Simulation summary

Within PET-OMat-S (machine-learned potential), Hf<sub>3</sub>GeN in Cmcm, no. 63 is found to have a volume of 16.3 Å³ per atom.
Within r²SCAN, LaRuIrAsSi in P4mm (1 + 1 superlattice) is found to have a density of states within about 0.4 eV of the Fermi level of 0.438 states/eV per atom.
InCu<sub>5</sub> in P-62m, no. 189 was studied in mBEEF, where its density of states within about 0.4 eV of the Fermi level equals 0.285 states/eV per atom.
Heusler GaCo<sub>2</sub>Fe was studied in MACE-MPA-0 (machine-learned potential), where its volume equals 11.8 Å³ per atom. In the lab, it shows a volume of 11.80 Å³/atom (diffraction).
Ir<sub>2</sub>Nb<sub>2</sub>SiGe in P-6m2, no. 187 was studied in GGA-PBEsol, where its elastic constant C33 equals 431.9 GPa, its elastic constant C44 equals 102.8 GPa, its highest zone-centre vibration of the computed cell equals 357.4 cm⁻¹, its Poisson's ratio (Hill average) equals 0.312, its longitudinal speed of sound in a polycrystal equals 5.637 km/s and its transverse speed of sound in a polycrystal equals 2.944 km/s.
Within r2SCAN-L, W2SiGe3 in Amm2 is found to have a volume of 14.8 Å³ per atom.
InScN<sub>2</sub> in Cmmm, no. 65 (m/n superlattice, m = 1, n = 1) was studied in B1WC, where its onset of strong absorption (10 per μm) equals 3.877 eV, its reflectance at 589 nm equals 17.61 %, its refractive index at 589 nm equals 2.446, its extinction coefficient at 589 nm equals 0.000, its refractive index at 193 nm equals 2.878 and its extinction coefficient at 193 nm equals 2.043.
MgZnSn2Sb4 in I-4 (1 + 1 superlattice) was studied in DFT-LDA, where its theoretical band gap equals 0.00 eV.